DFT results

## Cu2ZrIn (space group Fm-3m)
r2SCAN meta-GGA results
volume: 16.3 Å³ per atom
experiment: volume 16.15 Å³/atom (diffraction)

## AlS (space group R3m)
r2SCAN meta-GGA results
volume: 22.7 Å³ per atom